* hexagonal CsTaTe3 in P6_3/mmc, no. 194, (10-10) surface plane, 20.7 Å film: r²SCAN calculated energy gap 0.00 eV
* Ta2NbP3, thin film exposing the (10-10) face, about 10 Å thick ({11-20} on the underlying hexagonal axes), with Mo for the outermost Ta: LDA calculated energy gap 0.00 eV
* MgO in Fm-3m: HSE calculated energy gap 6.48 eV [measured: band gap = 7.8 eV (direct)]
* Mo4Se5S3 in Cm: PBE+D3(BJ) calculated energy gap 0.74 eV
* tetragonal SnSiO4 in I4_1md, no. 109: HSE06@PBE calculated energy gap 3.96 eV
* orthorhombic Li2TaNbO6 in Amm2, no. 38: HSE06@PBE calculated energy gap 5.40 eV
* AlIn2GaSe4, isolated sheet: HSE calculated energy gap 2.43 eV
* cadmium telluride, (1 1 0) surface plane, 11.7 Å film: PBE+D3(BJ) calculated energy gap 1.26 eV [measured: bulk CdTe (F-43m): band gap = 1.56 eV (bulk)]
* rhombohedral In2PSb in R3m, no. 160, (11-20) surface plane, 4.4 Å film: PBE+D3(BJ) calculated energy gap 1.49 eV
* rhombohedral Pt2Bi3Sb in R-3, no. 148, (0001) surface plane, 11.9 Å film: GGA-PBE calculated energy gap 0.00 eV
* orthorhombic AgBiS in Pnma, no. 62, (0 1 0) surface plane, 4.4 Å film: HSE calculated energy gap 0.86 eV
* antiperovskite Sr3SnO in Pm-3m: PBE+D3(BJ) calculated energy gap 0.00 eV
* tetragonal Cs2BrCl in P4/mmm, no. 123: GGA-PBEsol calculated energy gap 4.69 eV
* rhombohedral GeSb2Se4 in R3m, no. 160, isolated sheet, 1 layer: HSE03 calculated energy gap 0.22 eV
* orthorhombic strontium chloride in Pnnm, no. 58, (1 0 0) surface plane, 13.2 Å film: HSE06@PBE calculated energy gap 6.35 eV [measured: bulk SrCl2 (Fm-3m): band gap = 7.5 eV (Cl K and L2)]
* zinc-blende tin carbide in F-43m, no. 216: HSE calculated energy gap 1.67 eV